First-principles data

Formula	Space group	Case	Functional	Result	observed
Ag2C2O6Pb	P-3, No. 147	-	DFT-HSE06	calculated E_g^dir 4.484 eV	-
N3WY	C2/c, No. 15	at 7.5 GPa	DFT-HSE06	calculated E_g^dir 3.550 eV	-
Zn2HgS3	P1	-	DFT-HSE06	calculated E_g^dir 1.923 eV; hole effective mass (harmonic mean over directions) 0.555 mₑ	-
C6H6AlIO2	P-1, No. 2	at 1 GPa	AK13	calculated E_g^dir 3.434 eV	-
SeTe2	P6_3mc, No. 186	under uniaxial strain of +1.5% in the [0001] direction	DFT (LDA)	calculated E_g^dir 0.574 eV	-
Ag2GeS3	Cmc2_1, No. 36	under uniaxial strain of -3.6% in the [010] direction, other dimensions fixed	optB86b-vdW	calculated E_g^dir 0.805 eV	unstrained Ag2GeS3 (Cmc21): smallest direct gap = 2.13 eV (powder, UV-vis diffuse reflectance)
O8SiSnZn4	P3m1, No. 156	-	DFT-HSE06	calculated E_g^dir 3.117 eV	-
Ga2AlN3	Cm	-	HSE06@PBE	calculated E_g^dir 3.893 eV	Ga2AlN3 (alloy, P63mc): band gap = 4.09 eV (film, photoluminescence peak)